Computed values

PBEsol predicts that cubic Ir3Si (space group Pm-3m) has a B_0 of 330 GPa. PBE predicts that hexagonal VWN2 (space group P-6m2) has an electronic DOS in a window of about ±0.2 eV centered on the Fermi energy of 0.477 states/eV per atom and a mean magnitude of the group velocity on the Fermi surface of 4.453 10⁵ m/s. r²SCAN gives antifluorite Rb2Se a B_0 of 15 GPa. PBEsol gives Ge2SiC (space group P-4m2) a Debye characteristic temperature from elastic data of 516.6 K. PBEsol gives trigonal GaSrGeH (space group P3m1) (+3% biaxial strain in the (0001) plane) a cell length a of 4.324 Å, a unit cell dimension c of 4.765 Å, a mass density of 4.972 g/cc, an average nearest-neighbor distance of 2.142 Å, a shortest Ga–neighbor distance in the first coordination shell of 1.740 Å and a maximum distance from Ga to its first-shell neighbors of 1.740 Å. Experimentally, Ge (Fd-3m) has a volume of 22.64 Å³/atom (298 K, diffraction). PBEsol predicts that hexagonal-diamond Ge has an average volume per atom of 22.8 Å^3/atom. As measured, CsBr (Pm-3m) has a band gap of 7.3 eV. HSE06@PBE predicts that B1 CsBr has a calculated direct band gap of 5.558 eV. In the lab, NbN (phase not stated) shows a formation enthalpy of -59 kcal/mol, or -1.28 eV/atom (298 K). PBEsol gives WC-type NbN (space group P-6m2) a formation energy of -1.33 eV atom⁻¹. HSE06@PBE gives tetragonal AlLiGeO4 (space group I-4) a calculated direct band gap of 6.199 eV. PBE predicts that hexagonal AlTi (space group P-6m2) (3 + 3 superlattice) has an average volume per atom of 16.9 Å^3/atom. LDA gives rocksalt SrS (space group Fm-3m) an electron effective mass of 0.40 m₀. PBEsol gives Zn2HgSSe2 (space group I-4m2) an average volume per atom of 23.3 Å^3/atom.